Computed values

K2TlTaSe4 (space group I-42m), -1.2% biaxial strain in the (001) plane by PET-OMat-S (machine-learned potential) -> cell volume per atom 32.8 Å^3/atom
AgRhSe2 (space group R-3m) by MS0 -> ΔE_f -0.23 eV per atom
C15 Be₂Cu by r2SCAN -> ΔE_f -0.15 eV per atom
Hf₄Ru (space group I4/m, #87) by PBEsol (remark: without LO-TO splitting) -> top zone-centre optical mode 164 cm^-1
Au₂AgZn (space group P4/mmm, #123) by HSE06 -> ΔE_f -0.17 eV per atom
solid hydrogen peroxide (HO) by HSE06+D3 -> calculated lowest direct bandgap 7.301 eV
ordered SnS₀.₂₅Se₀.₂₅Te₀.₅ (space group R3m, #160), +3.6% biaxial strain in the (11-20) plane by r2SCAN (remark: doubtful: the cells may differ in a second way, such as a distortion that only some of them made, so their differences needn't come from the stated change) -> energy relative to the unstrained structure 13.02 meV/atom
VNb3C2N2 (space group P3m1) by r²SCAN+SOC -> cell volume per atom 10.6 Å^3/atom
BiSb₃S₆ (space group Cm, #8) by rVV10 -> B_0 28 GPa
LaNiGe₃ (space group I4mm, #107) by HSE06 -> calculated E_g 0.00 eV
PtNi3Si2 (space group P4mm) by HSE06 -> ΔE_f -0.65 eV per atom
Al₃As₂Sb (space group Imm2, #44), +1.5% biaxial strain in the (010) plane by r2SCAN -> maximum first-shell bond length around antimony 2.670 Å, strain component in the direction normal to (010) -0.811 %
YCo₂P₂ (space group I4/mmm, #139), -2.4% biaxial strain in the (100) plane, other dimensions held by PBEsol -> net magnetization 0.21 μ_B/atom
LaAg (space group Cmcm, #63) by HSE06 -> cell volume per atom 29.3 Å^3/atom; vs experiment: LaAg (Pm-3m): volume = 26.58 Å³/atom (diffraction)
ω-Nb (space group P6/mmm, #191) by WC -> average DOS within approximately ±0.2 eV of the Fermi level 0.935 states/eV per atom, Fermi-surface average of v_F 4.494 10⁵ m/s
ZrO₂ (space group Pca2₁, #29), +2.4% shear strain between [001] and [010] by r2SCAN -> lowest Γ-point phonon frequency excluding acoustic modes (imaginary reported as negative) 118.8 cm^-1, relative permittivity ε_r (electronic contribution, averaged over directions) 5.039, long-wavelength index of refraction (isotropic average) 2.245; vs experiment: unstrained ZrO2 (phase not stated): electronic permittivity = 4.8 (refractive index squared), refractive index = 2.13
GaIn3PAs3 (space group Pmm2) by HSE06 -> cell volume per atom 26.3 Å^3/atom
LiZrIrPb (space group F4̄3m, #216) by PBEsol -> elastic stiffness constant C44 86.05 GPa, polycrystalline Poisson's ratio ν (Hill average) 0.304, v_L (polycrystal) 4.322 km/s, polycrystalline shear wave velocity 2.292 km/s, Debye temperature derived from elastic moduli 295.7 K
NiSi (space group P2₁3, #198), on the lattice of NiGe by HSE06 (remark: doubtful: the average over energy may be far from the value at the Fermi level itself, and can even change the other way) -> average DOS within approximately ±0.2 eV of the Fermi level 0.254 states/eV per atom
Mg2Sn3S5 (space group R-3m) by HSE06 -> ΔE_f -0.79 eV per atom
HfSiO₄ (space group I4₁/amd, #141), +1% biaxial strain in the (110) plane by r2SCAN (remark: without LO-TO splitting) -> top zone-centre optical mode 1011 cm^-1; vs experiment: unstrained HfSiO4 (I41/amd): highest zone-centre phonon = 1018 cm⁻¹ (Raman spectroscopy)
B19 MoIr (space group Pmma, #51), +1% biaxial strain in the (001) plane by PBEsol -> length of lattice vector a 4.453 Å, b lattice parameter 2.773 Å, lattice constant c 4.767 Å, density ρ 16.26 g cm⁻³, ⟨d_NN⟩ 2.723 Å, smallest first-neighbour distance of iridium 2.723 Å; vs experiment: MoIr (Pmma): a = 4.429, b = 2.752, c = 4.804 Å (polycrystal, X-ray powder diffraction, on the paper's own axes)
InAl7N5AsP2 (space group Pm), +2% uniaxial strain along [010], other dimensions held by r²SCAN+D3(BJ)+SOC -> energy relative to the unstrained structure 3.855 meV/atom, uniaxial stress (+ tensile, − compressive) 4.384 GPa
HfFeGa₅ (space group P4/mmm, #123), -1.2% uniaxial strain along [100] by PBEsol+DMFT -> largest long-lived d-shell local moment in the paramagnetic state 0.228 μ_B, maximum short-time (τ = 0) d-shell moment 1.693 μ_B, effective mass enhancement 1.211
BaZn₃O₄ (space group Cmmm, #65) by r2SCAN -> cell volume per atom 15.5 Å^3/atom
Mg₂HgI₄ (space group R3̄m, #166) by rVV10 -> calculated E_g 2.79 eV
Pd₂CuSn (space group P4/mmm, #123) by r2SCAN -> cell volume per atom 15.4 Å^3/atom
SrZnPd₄ (space group Cmmm, #65) by HSE06 -> B_0 100 GPa
MgNb2Ni3 (space group P4/mmm), +1.6% biaxial strain in the (001) plane by r2SCAN -> length of lattice vector a 2.810 Å, lattice constant c 10.72 Å, density ρ 7.579 g cm⁻³, ⟨d_NN⟩ 2.662 Å, smallest first-neighbour distance of nickel 2.644 Å, maximum first-shell bond length around nickel 2.810 Å
CuGa₂AsTe₂ (space group I4̄m2, #119) by HISS -> calculated E_g 1.27 eV
TiSTe (space group R3̄m, #166) by rVV10 -> cell volume per atom 24.2 Å^3/atom
CuCNTe (space group R3m, #160) by PBEsol -> Debye temperature derived from elastic moduli 223.1 K